DFT results

Compound  Space group  Functional  Result  experiment
ScSe  Cmcm  r2SCAN+rVV10  electrons per atom (filled shells, Sc 3d) 2.0; band centre from the Fermi level (filled shells, Sc 3d) -2.66 eV; electrons per atom (filled shells, Se 4p) 4.7; band centre from the Fermi level (filled shells, Se 4p) -4.42 eV  -
CaY2Ni  P4/mmm  DFT (r2SCAN)  largest spin moment within a sphere 0.16 μB  -
LaMn2C2  Fddd  DFT (r2SCAN)  states at the Fermi level 0.52 per eV per atom  -
LaVON2  P1  hybrid DFT (HSE06)  theoretical least direct gap 1.88 eV; theoretical band gap with spin-orbit coupling 1.84 eV  -
BaPt2Ga2  P4/nmm  DFT (r2SCAN)  absorption of a small sphere in water (400 to 700 nm) 26 μm²/μm³; absorption of a small sphere in water (700 to 1350 nm) 5.5 μm²/μm³  -
Pd4PtBi2  C2/m  DFT (r2SCAN)  plasma frequency 3.55 eV; rms Fermi velocity 4.77 ×10⁵ m/s; resistivity times mean free path 20.2 ×10⁻¹⁶ Ω m²; lowest plasma frequency 2.86 eV; highest plasma frequency 4.27 eV; resistivity times mean free path along best axis 14.9 ×10⁻¹⁶ Ω m²  -
La4NiCu3  Pm  DFT (r2SCAN)  nearest neighbours (Cu–Cu) 2.60 Å; nearest neighbours (Ni–Cu) 2.63 Å; nearest neighbours (La–Ni) 2.87 Å; nearest neighbours (La–Cu) 2.89 Å  -
RhIr6Pt  P4/mmm  DFT (r2SCAN)  mean interband ε2 from 800 to 2500 nm 60  -
CaBi6O4(AsO4)4  P-1  DFT (r2SCAN)  mean Bader basin volume (Ca) 12.1 Å³; mean Bader basin volume (Bi) 18.6 Å³; mean Bader basin volume (As) 7.7 Å³; mean Bader basin volume (O) 14.7 Å³  -
SrPdSn2  Cmcm  DFT (r2SCAN)  bulk modulus 55 GPa  -
SiC2N6H12F6  C2/m  r2SCAN+rVV10  electron mass (at 6° from [10−1]) 0.92 m_e; electron mass (along b) 0.95 m_e; electron mass (at 25° from the normal to the ab plane) 1.3 m_e  -
CaHClF2  P21/m  DFT (r2SCAN)  electron effective mass 1.00 electron masses  -
C14H20CuN4O12Zn  P-1  r2SCAN+rVV10  elastic constant (C24) 1.6 GPa; elastic constant (C25) 3.4 GPa; elastic constant (C26) 8.5 GPa; elastic constant (C34) -5.6 GPa; elastic constant (C35) 6.7 GPa; elastic constant (C36) -1.9 GPa  -
Hf4ZrMo  C2/m  DFT (r2SCAN)  nearest neighbours (Hf–Mo) 2.76 Å; nearest neighbours (Hf–Zr) 3.07 Å  -
Pb2MgO2Cl2  C2/m  hybrid DFT (HSE06)  theoretical band gap 3.6 eV  -
GdZr2F11  Ibam  DFT (r2SCAN)  volume 15 Å³ per atom  -
LaBiRu2O7  Imma  DFT (r2SCAN)  resistivity times mean free path along worst axis 93.2 ×10⁻¹⁶ Ω m²; spin polarisation of current 82 %  -
vacancy-ordered double perovskite Cs2PtCl6  -  hybrid DFT (HSE06)  theoretical band gap 3.3 eV  optical gap = 2.16 eV (powder)
TmZnGa  P63/mmc  DFT (r2SCAN)  wavelength (dip in reflectance) 470 nm; reflectance (dip in reflectance) 38 %  -
Ba2MgSn7  P-4m2  DFT (r2SCAN)  states at Fermi level with spin-orbit coupling 0.38 per eV per atom  -
CsAsP2Se7  C2  r2SCAN+rVV10  electron density of states mass 0.59 m_e; effective density of conduction states at 300 K 1.1e+19 per cm³; distance to the next conduction band 0.60 eV; hole mass 1.7 m_e; hole density of states mass 3.7 m_e; effective density of valence states at 300 K 1.8e+20 per cm³  -
BaCo2O4  Pmmn  r2SCAN+U  formation energy -1.8 eV per atom  -
KH2SI  Pmma  r2SCAN+rVV10  electron mass (along c) 0.39 m_e; electron mass (along a) 0.43 m_e; electron mass (along b) 0.52 m_e  -
MnRuSb6  C2/m  r2SCAN+rVV10  sizes of spin moments (with spin-orbit coupling, Mn) 3.41 μB; net spin moment (with spin-orbit coupling) 3.03 μB per formula unit  -
CuAg2  P4/nmm  DFT (r2SCAN)  mean interband ε2 from 800 to 2500 nm 5.5  -
MgCdS2  Pna21  r2SCAN shifted to the HSE06 gap  refractive index at 589 nm (along a) 2.19; refractive index at 589 nm (along b) 2.20; refractive index at 589 nm (along c) 2.21  -
Fe3Rh4Ga  P4/mmm  DFT (r2SCAN)  electrons per atom (filled shells, Fe 3d) 6.4; band centre from the Fermi level (filled shells, Fe 3d) -4.05 eV; electrons per atom (filled shells, Rh 4d) 8.4; band centre from the Fermi level (filled shells, Rh 4d) -3.35 eV; electrons per atom (filled shells, Ga 4s) 1.2; band centre from the Fermi level (filled shells, Ga 4s) -7.84 eV  -
Mg13Ga3  Amm2  DFT (r2SCAN)  mean Bader basin volume (Mg) 15.5 Å³; mean Bader basin volume (Ga) 46.6 Å³  -
Ti2Ta4C3P3  C2/c  DFT (r2SCAN)  mean Bader charge (Ti) 1.59 e; mean Bader charge (Ta) 1.71 e; mean Bader charge (C) -1.98 e; mean Bader charge (P) -1.36 e  -
Sr3Ir4Al4  I-43m  DFT (r2SCAN)  reflectance (450 nm) 45 %; reflectance (550 nm) 37 %; reflectance (633 nm) 53 %; reflectance (650 nm) 55 %  -
Y6S5  C2/m  hybrid DFT (HSE06)  theoretical band gap 0.0 eV  -
NaCrCl4  C2/c  r2SCAN+U+rVV10  electron effective mass 12.00 electron masses  -